Simulation summary

## Ni2CoPtGe2Si2 (space group Pm, #6)
PBEsol results
ΔEf: -0.48 eV atom⁻¹

## Al2Ni (space group I4/mmm, #139)
PBE results
remark: doubtful: it includes the strain energy of another functional's geometry
ΔEf: -0.38 eV atom⁻¹

## TiHfCN (space group P3m1)
PET-OMat-S (machine-learned potential) results
ΔEf: -0.80 eV atom⁻¹

## Cu2Co3Ni3 (space group P4mm)
PBEsol results
remark: doubtful: it includes the strain energy of another functional's geometry
ΔEf: 0.11 eV atom⁻¹

## BiSbI (space group Cm, #8)
LDA results
remark: doubtful: it includes the strain energy of another functional's geometry
ΔEf: -0.26 eV atom⁻¹

## Al2PAs (space group R3m, #160)
PBE+D3(BJ) results
ΔEf: -0.49 eV atom⁻¹

## Ru2Mg3 (space group P4132, #213)
PBEsol results
ΔEf: -0.09 eV atom⁻¹

## ReSr3H7 (space group P63/mmc, #194)
PET-OMat-S (machine-learned potential) results
ΔEf: -0.43 eV atom⁻¹

## PbSrAsI (space group Pmm2, #25)
PBE+D3 results
ΔEf: -0.73 eV atom⁻¹

## Be2Li2CS (space group P4mm, #99)
PBE+D3 results
remark: doubtful: it includes the strain energy of another functional's geometry
ΔEf: -0.52 eV atom⁻¹

## M'-yttrium orthotantalate (space group P2/c, #13)
vdW-DF results
ΔEf: -3.54 eV atom⁻¹
measured: formation enthalpy -2067 kJ/mol, or -3.571 eV/atom (M' monoclinic, powder, 298 K, oxide melt solution calorimetry with literature oxide enthalpies)

## Ba2OsAlO6 (space group Fm-3m)
LAK results
remark: not the ground state; doubtful: a missing or small moment may come from starting with too little spin, or none
ΔEf: -2.49 eV atom⁻¹

## ZrHf (space group R-3m, #166)
PBE results
remark: doubtful: it includes the strain energy of another functional's geometry
ΔEf: 0.07 eV atom⁻¹

## TaIrSi (space group Pnma)
LDA results
remark: doubtful: it includes the strain energy of another functional's geometry
ΔEf: -0.84 eV atom⁻¹

## Ta2Nb4C3 (space group C2/m), C2/m order with 44% unlike pairs
MACE-MPA-0 (machine-learned potential) results
ΔEf: -0.57 eV atom⁻¹

## AgRbS (space group P4/nmm, #129)
PBEsol results
ΔEf: -0.61 eV atom⁻¹

## RuWHf2N4 (space group Pmmm, #47)
PBE results
remark: doubtful
ΔEf: -0.69 eV atom⁻¹

## SnW2TaSe8 (space group Pmm2, #25)
optB88-vdW results
remark: doubtful: it includes the strain energy of another functional's geometry
ΔEf: -0.36 eV atom⁻¹

## ScSbSe3, sheet
r2SCAN results
remark: doubtful: it includes the strain energy of another functional's geometry
ΔEf: -1.07 eV atom⁻¹

## AlGa2As3 (space group C222, #21)
r²SCAN+D3(BJ) results
remark: doubtful: it includes the strain energy of another functional's geometry
ΔEf: -0.48 eV atom⁻¹

## TiZr4O10 (space group R-3m, #166)
SevenNet-l3i5 (machine-learned potential) results
ΔEf: -3.16 eV atom⁻¹

## WTaGe2Si2 (space group Cm, #8)
PBE results
ΔEf: -0.18 eV atom⁻¹

## Sc3SbSe3Te3 (space group Cm, #8)
SevenNet-l3i5 (machine-learned potential) results
ΔEf: -1.11 eV atom⁻¹

## InCu3O2 (space group Pmma)
r2SCAN results
ΔEf: -0.46 eV atom⁻¹

## Zr2SrBaO6 (space group R3m, #160)
rSCAN results
ΔEf: -3.63 eV atom⁻¹

## Ni2CoFe (space group P-3m1, #164)
AM05 results
ΔEf: 0.01 eV atom⁻¹

## SnGe (space group P3m1, #156)
r2SCAN results
ΔEf: 0.09 eV atom⁻¹

## B7N6As (space group I-4m2, #119)
SevenNet-l3i5 (machine-learned potential) results
remark: doubtful: it relaxed to a cell whose proportions differ from the given one's by over 8%
ΔEf: -0.89 eV atom⁻¹

## HfCSi2Te8 (space group P3m1, #156)
PBE+D3(BJ) results
ΔEf: 0.72 eV atom⁻¹

## TaNaSe3 (space group R3c, #161)
BLYP results
remark: doubtful: it includes the strain energy of another functional's geometry
ΔEf: -0.79 eV atom⁻¹

## Sn5Ni5Zr4Sc (space group R3m, #160)
PBE results
ΔEf: -0.67 eV atom⁻¹

## Ti2ScKO6 (space group Pmm2, #25)
MACE-MPA-0 (machine-learned potential) results
ΔEf: -3.11 eV atom⁻¹